Benchmark for anti-ThCr2Si2-type Er2BiO2

Lattice constant a: lab: 3.846 Å (295 K, powder X-ray diffraction); 3.845 Å (powder) | calculated: DFT-PBEsol 3.784 Å
Lattice constant c: lab: 13.15 Å (powder); 13.159 Å (295 K, powder X-ray diffraction) | calculated: DFT-PBEsol 13.89 Å